With r2SCAN+U, we obtain for PbMnF$_6$ in R$\bar{3}$, no. 148 a cell volume per atom of 15.4 A^3/atom. Calculations on YPtAl in P$\bar{6}$2m, no. 189 with DFT-r2SCAN yield an enthalpy of formation of -1.21 eV atom⁻¹. Calculations on RaAl$_2$Se$_4$ in I422, no. 97 with DD-r2SCANH with spin-orbit coupling yield a lowest direct band-to-band transition energy minus band gap in DD-r2SCANH of 0.00 eV. With DFT-PBE, we obtain for Cs$_3$Cl$_4$ in P4/mmm, no. 123 a net magnetic moment μ of 0.00 μB/atom. With DFT-PBE, we obtain for Bi2O3 in C2/c a net magnetic moment μ of 0.00 μB/atom. Calculations on Co3RhO4(OH)4 in Pmc21 (no spin) with r2SCAN+U+rVV10 yield a mass per unit volume of 5.20 g/cc. Calculations on Zr$_2$FeH$_2$ in I4/mmm, no. 139 with DFT-r2SCAN yield a net magnetic moment μ of 0.00 μB/atom. With DFT-HSE06, we obtain for ordered TlIn$_{0.5}$Ga$_{0.5}$Te$_2$ in I$\bar{4}$2m, no. 121 a calculated energy band gap of 1.13 eV. Measurements on TlIn0.5Ga0.5Te2 (alloy, I4/mcm) find a band gap of 0.88 eV (photocurrent spectrum). With G0W0 from r2SCAN, we obtain for Cs2Te3 in Cmc21 (start: r²SCAN) a lowest direct E$_g$^QP (G0W0 from r2SCAN) of 1.50 eV and a ΔE$_g$ (direct minus fundamental, G0W0 from r²SCAN) of 0.06 eV. With DFT-r2SCAN, we obtain for FeCoAl$_5$ in Cm, no. 8 a bulk modulus B$_0$ of 121 GPa. With r2SCAN+U, we obtain for BiMnO(PO$_4$) in P2$_1$/c, no. 14 an enthalpy of formation of -2.18 eV atom⁻¹. Calculations on Ra$_2$LuBiO$_6$ in Fm$\bar{3}$m, no. 225 with DFT-r2SCAN yield a calculated minimum direct energy gap of 2.14 eV. With DFT-HSE06, we obtain for CsNa2Au3S3 in Pmma a calculated minimum direct energy gap of 2.82 eV. With DFT-PBEsol, we obtain for Sm$_3$Pd$_3$Bi$_4$ in I$\bar{4}$3d, no. 220 (compare: mixture) (remark: 4f levels left out) a volume calculated with the PBEsol functional of 24.42 A^3/atom and a formation energy calculated with the PBEsol functional of -0.822 eV atom⁻¹. With DFT-r2SCAN, we obtain for CsRb$_2$LuTa$_2$O$_8$ in P$\bar{3}$m1, no. 164 a cell volume per atom of 19.0 A^3/atom. Calculations on KAuTe in Cmcm, no. 63 with rev-vdW-DF2 yield a mass per unit volume of 5.81 g/cc. With DFT-r2SCAN, we obtain for SrCa2CdPb2 in P-3m1 a mass per unit volume of 6.30 g/cc, an energy above the lowest-energy combination of other phases of 48 meV per atom, an atomisation energy per atom of 2.71 eV atom⁻¹ and a DOS(E$_F$) of 0.46 per eV per atom. Calculations on iron dioxide (FeO$_2$) in Pca2$_1$, no. 29 with r2SCAN+U yield a mass per unit volume of 5.28 g/cc, an energy above the lowest-energy combination of other phases of 336 meV per atom and a DOS(E$_F$) of 0.18 per eV per atom. Calculations on thiospinel CoRh$_2$S$_4$ in Fd$\bar{3}$m, no. 227 with DFT-r2SCAN yield a net magnetic moment μ of 0.00 μB/atom. Calculations on Pb$_2$EuSbO$_6$ in R$\bar{3}$, no. 148 with DFT-r2SCAN yield a largest local moment of 5.95 Bohr magnetons, a saturation magnetization of 0.47 T and a magnetic energy difference ΔE = E$_{other}$ − E$_{FM}$ (lowest-energy other order) of 1 meV per magnetic atom. Calculations on Sr$_2$YMoO$_6$ in C2/m, no. 12 with r2SCAN+U yield a mass per unit volume of 5.42 g/cc and an energy above the lowest-energy combination of other phases of 0 meV per atom. With r2SCANh, we obtain for Ca$_2$YH$_7$ in Imm2, no. 44 an enthalpy of formation of -0.65 eV atom⁻¹. Calculations on Li$_2$CoCrO$_4$ in R$\bar{3}$m, no. 166 with r2SCAN+U yield a calculated minimum direct energy gap of 2.85 eV. With r2SCAN+rVV10, we obtain for K5As2O4(N3)3 in P1 (gap: HSE06, wavelength: 589, thickness: 500) a calculated Kane energy E$_P$ of the lowest direct interband transition of 0.17 eV.